Simulation summary

## La3Zn2Al [No. 123]
HSE03 results
theoretical electronic band gap: 0.00 eV

## NiAs-type ScTe [No. 194], +2% strain applied along the [1-100] axis
PBEsol results
remark: doubtful
average band velocity magnitude at E_F: 3.018 10⁵ m/s

## RhCuTe4 [No. 10]
HSEsol results
mean density of states in a window of roughly ±0.2 eV centred on E_F: 0.246 states/eV per atom
G_H: 31.50 GPa
E_Hill: 75.82 GPa
isotropic Poisson ratio (VRH): 0.204
longitudinal sound velocity v_l (polycrystalline): 3.312 km s⁻¹
aggregate shear-wave velocity V_S: 2.021 km s⁻¹

## NaO3At [No. 161]
PET-MAD-S 1.6 (machine-learned potential) results
G_H: 22.37 GPa
E_Hill: 57.69 GPa
C11: 80.50 GPa
C12: 31.84 GPa
C13: 31.55 GPa
C33: 62.93 GPa

## La2CoNiS6 [No. 148]
optB88-vdW results
mean density of states in a window of roughly ±0.2 eV centred on E_F: 0.655 states/eV per atom

## MgGeO3 [C2/m]
r2SCAN results
softest optical mode frequency at q = 0 (negative if unstable): 109.2 cm-1
lattice thermal conductivity at 300 K, averaged over x, y and z: 23.93 W m⁻¹ K⁻¹
lattice thermal conductivity (κ_xx + κ_yy + κ_zz)/3 at 300 K with one isotope per element: 24.96 W m⁻¹ K⁻¹

## BiSbNb2O8 [No. 82]
MS-B86bl results
harmonic average of the effective mass of holes over crystal directions: 1.795 m_0

## RbLi2VO4 [No. 121], using the KLi2VO4 cell parameters
LMBJ results
theoretical direct gap E_g,dir: 4.837 eV

## IrLiIn2 [No. 225]
PBEsol+SOC results
volume: 16.8 Å3/atom
lab value: volume 16.88 Å³/atom (diffraction)

## Mn2HfGeN4 [No. 8]
r2SCAN results
remark: not the ground state
mean density of states in a window of roughly ±0.2 eV centred on E_F: 0.111 states/eV per atom
spin polarisation near the Fermi level: 99.97 %
max. atomic spin moment m_s: 4.080 μ_B

## LaCo [No. 166]
r2SCAN results
theoretical electronic band gap: 0.00 eV

## Zr3TiC [No. 221]
r2SCAN+D3(BJ) results
mean density of states in a window of roughly ±0.2 eV centred on E_F: 1.198 states/eV per atom
polarization-averaged intraband plasma energy: 3.494 eV
directionally averaged resistivity–mean free path product: 11.77 10⁻¹⁶ Ω m²

## CrSiTe3 [No. 148], +2.4% strain applied along the [1-100] axis
MS1 results
max. atomic spin moment m_s: 3.148 μ_B
lab value: unstrained CrSiTe3 (rhombohedral van der Waals layered, R-3): ordered moment 2.8 μB (single crystal, for Cr, 2 K, isothermal magnetization)

## ordered SrGa1.5Al2.5 [No. 115]
GAM results
formation enthalpy: 0.11 eV per atom

## VIr3 [No. 59]
vdW-DF3-opt2 results
formation enthalpy: -0.46 eV per atom

## In3AlAs2Sb2 [No. 156], +1% strain applied along the [0001] axis
GAM results
theoretical electronic band gap: 0.00 eV

## Li2Al2S3Se [No. 5]
r2SCAN results
⟨ε_∞⟩: 4.149
long-wavelength index of refraction (isotropic average): 2.037

## MgAl2Se4 [No. 111]
PET-MAD-S 1.6+D3(BJ) (machine-learned potential) results
volume: 24.7 Å3/atom

## Cd3HgSe2STe [Cm]
SG4 results
remark: without LO-TO splitting
highest-frequency Γ mode without LO–TO splitting: 253 cm-1

## NbV3Ni8 [No. 71]
rVV10 results
remark: doubtful: it includes the strain energy of another functional's geometry
ΔE_mix vs. I4/mmm NbNi2 and I4/mmm VNi2: 11.86 meV atom⁻¹

## LiLaRhSb [No. 216]
optB88-vdW results
softest optical mode frequency at q = 0 (negative if unstable): 92.85 cm-1

## PbGe2Te3 [Cm]
r2SCAN results
volume: 31.1 Å3/atom

## Ti3Ni [No. 223]
HISS results
volume: 14.7 Å3/atom

## ordered CdS0.75Te0.25 [No. 38]
HSE06 results
volume: 27.8 Å3/atom

## BeZn4STe4 [No. 82]
r2SCAN+D3(BJ) results
volume: 24.9 Å3/atom

## Ge3Ga3Sb3SeS2 [No. 157], +2% strain applied along the [11-20] axis
rVV10 results
theoretical electronic band gap: 0.20 eV

## Ga3AlAsSb3 [No. 8]
MACE-MPA-0 (machine-learned potential) results
remark: without LO-TO splitting
highest-frequency Γ mode without LO–TO splitting: 302 cm-1

## Cu2MgSnSSe3 [No. 8], using the Cu2CdSnSSe3 cell parameters
r2SCAN results
remark: without LO-TO splitting
highest-frequency Γ mode without LO–TO splitting: 317 cm-1

## ordered Hf0.5Ti0.5Se2 [No. 10], at 4 GPa
r2SCAN+D3(BJ)+SOC results
volume: 21.5 Å3/atom

## CsRbLi2SnSe4 [No. 3]
optB86b-vdW results
theoretical direct gap E_g,dir: 1.919 eV

## Ba2Sn3O8 [C2/m]
PBEsol results
remark: without LO-TO splitting
highest-frequency Γ mode without LO–TO splitting: 594 cm-1

## Cu2ZnSnS3Se [No. 1]
PET-MAD-S 1.6 (machine-learned potential) results
remark: without LO-TO splitting
highest-frequency Γ mode without LO–TO splitting: 317 cm-1